DFT results

1. cryolite (Na$_{3}$AlF$_{6}$): r2SCAN+D4 a-axis lattice constant 5.339 angstrom, b lattice parameter 5.574 angstrom, c-axis lattice parameter 9.332 angstrom, beta 124.55 ° [experiment: a = 5.392, b = 5.601, c = 7.756 Å (monoclinic alpha phase, powder, 5 K, P21/n setting, neutron diffraction, on the paper's own axes)]
2. rhombohedral BiFeO$_{3}$ (space group R3c): HSEsol cell volume per atom 12.1 Å³/atom [experiment: volume = 12.40 Å³/atom (10 K, diffraction)]
3. Li$_{3}$NiCoMnO$_{6}$ (space group C2): DFT-r2SCAN calculated minimum direct band gap 1.78 eV
4. LiSn$_{2}$As$_{2}$ (space group R-3m): MS2 formation energy from the elements -0.26 eV per atom